Calculated properties

[optB88-vdW] B-Ta2O5 (space group C2/c, No. 15): calculated band gap = 3.21 eV; vs expt.: Ta2O5 (phase not stated): band gap = 3.85 eV (crystalline)
[SevenNet-0 (machine-learned potential)] TlIn3N4 (space group P3m1): bulk modulus B0 = 106 GPa
[PBEsol] TiSi3O8 (space group Fmm2, No. 42): V/N = 19.4 Å³ per atom
[r2SCAN] InBTeF4 (space group F-43m, No. 216): calculated band gap = 0.00 eV
[PBE+D3(BJ)] NaCl-type CsCl: V/N = 41.8 Å³ per atom; vs expt.: volume = 43.24 Å³/atom (diffraction)
[LDA] ZnMgSe2 (space group Pmc2_1, No. 26): bulk modulus B0 = 59 GPa
[PBE] SiGe (space group Imm2), +1% biaxial strain in the (001) plane (remark: without LO-TO splitting): top zone-centre optical mode = 456 cm^-1; vs expt.: Si0.5Ge0.5 (diamond-type random alloy, Fd-3m): highest zone-centre phonon = 490 cm⁻¹ (film, 300 K, Raman scattering)
[EAM (force field)] CoFe4 (space group Fmmm, No. 69), biaxially strained by +1% in the (001) plane: V/N = 11.7 Å³ per atom
[PBE] ZnMgO2 (space group P-4m2, No. 115), (001) plane strained biaxially by +1.5%, remaining dimensions unchanged: E_strain = 4.184 meV per atom, average in-plane stress (σxx + σyy)/2 (tensile > 0) = 3.728 GPa
[PBEsol] SrNdV2O5 (space group P4/mmm): V/N = 11.8 Å³ per atom
[PBEsol] CoFe2 (space group Fmmm, No. 69), (010) plane strained biaxially by +1.5%, remaining dimensions unchanged: total magnetic moment per atom = 2.25 μB per atom
[PBEsol] CuLiS2 (space group Pnnm, No. 58): a-axis length = 5.843 Å, b lattice parameter = 6.521 Å, lattice constant c = 3.359 Å, mass per unit volume = 3.493 g/cm3, ⟨dNN⟩ = 2.303 Å, shortest bond length from S to its first coordination sphere = 2.223 Å
[PET-OMAD-S+D3(BJ) (machine-learned potential)] GaInS2 (space group P-3m1, No. 164), (0001) plane strained biaxially by +1.5%, remaining dimensions unchanged: E_strain = 3.796 meV per atom, average in-plane stress (σxx + σyy)/2 (tensile > 0) = 1.745 GPa
[PET-OMAD-S (machine-learned potential)] Si2GeSn (space group P-4m2, No. 115), -0.8% axial strain in the [110] direction: V/N = 23.9 Å³ per atom
[HSEsol] Ni2Sc2N3Cl3 (space group P-6m2, No. 187): calculated band gap = 0.00 eV
[rev-vdW-DF2] brucite-type H2NiO2 (remark: without LO-TO splitting): top zone-centre optical mode = 3596 cm^-1; vs expt.: highest zone-centre phonon = 3636 cm⁻¹ (beta, brucite type, powder, 300 K, FTIR transmission)
[PBE+D3(BJ)] WSeTe (space group P-6m2, No. 187): c33 = 69.68 GPa, c44 = 27.09 GPa
[BLYP] ZnCuO2 (space group Cm, No. 8): density of states within about 0.2 eV of the Fermi energy = 0.804 states/eV per atom, maximum spin magnetic moment on a single atom = 0.005 Bohr magnetons
[AM05] TiN: density of states within about 0.2 eV of the Fermi energy = 0.401 states/eV per atom, avg. Fermi velocity vF = 7.365 10⁵ m/s
[rev-vdW-DF2] MoSeTe (space group P-3m1, No. 164), biaxially strained by +0.5% in the (0001) plane: V/N = 23.2 Å³ per atom
[LDA] MoHfS4 (space group P-6m2, No. 187) (remark: without LO-TO splitting): top zone-centre optical mode = 432 cm^-1
[WC] TiZrSr2O6 (space group P4/mmm, No. 123), P = 1.5 GPa (remark: doubtful): hole eff. mass (directional harmonic avg.) = 1.262 m0
[r2SCAN+D3(BJ)] ReLa2O5 (space group P4/n, No. 85): electron band mass = 1.17 m0
[PBEsol] InTe (space group P6_3/mmc, No. 194), +1.5% axial strain in the [11-20] direction (remark: doubtful: the gap is so narrow that the bands may be crossed or inverted): calculated band gap = 0.11 eV; vs expt.: InTe (P63/mmc): band gap = 1.8 eV (film, 2 layers, scanning tunnelling spectroscopy)
[revPBE] rock-salt LaN (space group Fm-3m, No. 225): calculated band gap = 0.00 eV
[PBEsol] Cd3Pt3Ge2 (space group Pmm2, No. 25), fixed Pt3Cd3In2 cell (remark: doubtful): density of states within about 0.2 eV of the Fermi energy = 0.480 states/eV per atom
[PBE] TaHfC2 (space group P2/m, No. 10): density of states within about 0.4 eV of the Fermi energy = 0.257 states/eV per atom
[LAK] PbSi3C2Ge2 (space group Cmm2, No. 35), -1% axial strain in the [001] direction: density of states within about 0.2 eV of the Fermi energy = 0.252 states/eV per atom
[MACE-MPA-0 (machine-learned potential)] SrZrO3 (space group Pnma): V/N = 14.4 Å³ per atom; vs expt.: volume = 13.79 Å³/atom (diffraction)
[r2SCAN+rVV10] Al2KRbBr8 (space group Cmmm, No. 65): hole eff. mass (directional harmonic avg.) = 2.444 m0
[LDA] rock-salt BiY: V/N = 29.2 Å³ per atom
[LDA] Ga5InTe6, 2D slab, ε_biax = -2.4% in plane: CBM depth below vacuum = 3.44 eV